r²SCAN gives B at the Zn position (site 2 of 3) in S2 Se1 Zn3 [P21] (1 in 12) a unit-cell edge length a of 3.886 angstrom, a cell length b of 6.259 angstrom, a lattice parameter c of 10.07 angstrom, an average distance from the dopant site to its 4 nearest neighbors of 2.072 angstrom and a ΔV/V (per-atom volumes) of -2.865 %. r²SCAN predicts that Au substituting for Pd (site 2 of 3) in Lu3Pd4 [R-3] (1 in 16) has a unit-cell edge length a of 12.90 angstrom, a lattice parameter c of 5.654 angstrom, an average distance from the dopant site to its 8 nearest neighbors of 2.943 angstrom and a ΔV/V (per-atom volumes) of 0.569 %. r²SCAN predicts that MgY2Cu2 [P4/mbm] has a unit-cell edge length a of 7.669 angstrom, a lattice parameter c of 3.664 angstrom, a ρ of 5.073 g/cm3, an average nearest-neighbor distance ⟨dNN⟩ of 2.822 angstrom and a minimum nearest-neighbour distance of 2.622 angstrom. Experimentally, MgY2Cu2 (P4/mbm) has a = 7.627, c = 3.741 Å (X-ray diffraction). r²SCAN predicts that Ga5AlSb6 [Pm] has a unit-cell edge length a of 7.523 angstrom, a cell length b of 4.344 angstrom and a lattice parameter c of 10.62 angstrom. r2SCAN+rVV10 predicts that Be at the Sb position (site 2 of 3) in Sb1 Te1 [P-3m1] (1 in 18) has a unit-cell edge length a of 4.265 angstrom, a lattice parameter c of 24.53 angstrom, an average distance from the dopant site to its 6 nearest neighbors of 3.155 angstrom and a ΔV/V (per-atom volumes) of -0.723 %. r²SCAN predicts that Ag3 Sc2 [I4/mmm] has a unit-cell edge length a of 3.496 angstrom, a lattice parameter c of 15.67 angstrom, a ρ of 7.173 g/cm3, an average nearest-neighbor distance ⟨dNN⟩ of 2.908 angstrom and a minimum nearest-neighbour distance of 2.883 angstrom. GGA-PBEsol gives a (11-20) film of Mg2InN (about 8 Å thick (on the ordered crystal's own axes)) a unit-cell edge length a of 5.559 angstrom, a cell length b of 15.11 angstrom, an average nearest-neighbor distance ⟨dNN⟩ of 2.292 angstrom and a vertical distance between the top and bottom atoms of 6.269 angstrom. r²SCAN gives Mn3 O6 W1 [R-3] (remark: not the ground state) a unit-cell edge length a of 8.870 angstrom and a lattice parameter c of 10.44 angstrom. Measurements on it find a = 8.893, c = 10.478 Å (diffraction). GGA-PBEsol predicts that muriate of potash has a unit-cell edge length a of 6.247 angstrom, a ρ of 2.031 g/cm3, an average nearest-neighbor distance ⟨dNN⟩ of 3.123 angstrom and a mean interatomic distance between chlorine and its 6 nearest neighbouring atoms of 3.123 angstrom. Experimentally, it has a = 6.29 Å (300 K) and a density of 1.98 g/cm³ (sylvine). HSE gives Al1 Ga5 N3 Sb3 [Cm] a unit-cell edge length a of 6.528 angstrom, a cell length b of 11.12 angstrom, a lattice parameter c of 6.052 angstrom, a ρ of 5.915 g/cm3, an average nearest-neighbor distance ⟨dNN⟩ of 2.137 angstrom and a β (conventional cell) of 90.19 degrees. r²SCAN predicts that Ag2 Nb3 [I4/mmm] has a unit-cell edge length a of 3.376 angstrom, a lattice parameter c of 15.52 angstrom, a ρ of 9.285 g/cm3, an average nearest-neighbor distance ⟨dNN⟩ of 2.810 angstrom and a minimum nearest-neighbour distance of 2.802 angstrom. r²SCAN predicts that Ba at the Sr position in P3 Pd7 Sc1 Sr2 [I-4m2] (1 in 4) has a unit-cell edge length a of 4.184 angstrom, a lattice parameter c of 26.94 angstrom, an average distance from the dopant site to its 15 nearest neighbors of 3.254 angstrom and a ΔV/V (per-atom volumes) of 1.493 %. r²SCAN gives Al3 As5 Ga3 N1 [Pm] a unit-cell edge length a of 5.397 angstrom, a cell length b of 3.853 angstrom and a lattice parameter c of 11.72 angstrom. r²SCAN gives Ag at the Ta position (site 1 of 2) in O11 Sr1 Ta4 [P6322] (1 in 8) a unit-cell edge length a of 6.253 angstrom, a lattice parameter c of 12.33 angstrom, an average distance from the dopant site to its 6 nearest neighbors of 1.998 angstrom and a ΔV/V (per-atom volumes) of -0.503 %. GGA-PBEsol predicts that a (010)-oriented slab of Ag1 Pt1 Y1 (about 14 Å thick (on the ordered crystal's own axes)) has a unit-cell edge length a of 4.496 angstrom, a cell length b of 5.546 angstrom, an average nearest-neighbor distance ⟨dNN⟩ of 2.779 angstrom and a vertical distance between the top and bottom atoms of 12.65 angstrom. r²SCAN predicts that Hg at the Ag position in Ag2 P1 Rb1 S2 Se2 [C2] (1 in 8) has a unit-cell edge length a of 10.76 angstrom, a cell length b of 6.773 angstrom, a lattice parameter c of 7.183 angstrom, an average distance from the dopant site to its 5 nearest neighbors of 2.993 angstrom and a ΔV/V (per-atom volumes) of 1.439 %.